Simulation summary

compound	space group	system	functional	remark	result	lab value
TaSi4C5	P3m1	-	optB88-vdW	doubtful: it includes the strain energy of another functional's geometry	enthalpy of formation -0.16 eV/atom	-
LaScMn2O6	P-3m1	-	MACE-MPA-0 (machine-learned potential)	-	volume per atom 13.1 A^3/atom	-
Cu2CdSnO4	C2/m	-	PBEsol	-	shortest O nearest-neighbour distance 1.827 Å; longest O–neighbour distance in the first coordination sphere 2.265 Å	-
SiSe2	Ibam	(100)-plane biaxial strain: -0.75%	PBE+D3(BJ)	without LO-TO splitting	highest phonon wavenumber at q = 0 (without LO–TO splitting) 495 cm⁻¹	unstrained SiSe2 (bulk chain structure of edge-sharing tetrahedra, Ibam): highest zone-centre phonon = 515 cm⁻¹ (Raman)
cubic TaC	-	-	revPBE	-	average DOS within approximately ±0.2 eV of the Fermi level 0.320 states/eV per atom; mean Fermi velocity ⟨vF⟩ 9.537 10⁵ m/s	-
HfMoN2	P-3m1	(0001)-plane biaxial strain: +2%	PET-OMat-S (machine-learned potential)	-	volume per atom 11.3 A^3/atom	-
Pb7S4Se3	R-3m	R-3m order with 14% unlike pairs	PBE	-	enthalpy of formation -0.56 eV/atom	-
InGaN2	P3m1	(11-20)-plane biaxial strain: +3%	r2SCAN	-	theoretical minimum vertical band gap 0.272 eV	In0.5Ga0.5N (alloy, wurtzite, P63mc): band gap = 1.75 eV (film, 295 K, optical absorption)
Sn2GeSiO8	Pm	(001)-plane biaxial strain: +1.5%	PBEsol	-	electron effective mass m* 0.22 m0	-
SrIn2SbP	P63mc	-	PBE	-	theoretical electronic band gap 0.24 eV	-
EuPd2Si2	I4/mmm	-	PBEsol	-	volume per atom 17.2 A^3/atom	-
GeScInS4	R3m	-	r2SCAN	doubtful: it includes the strain energy of another functional's geometry	enthalpy of formation -1.06 eV/atom	-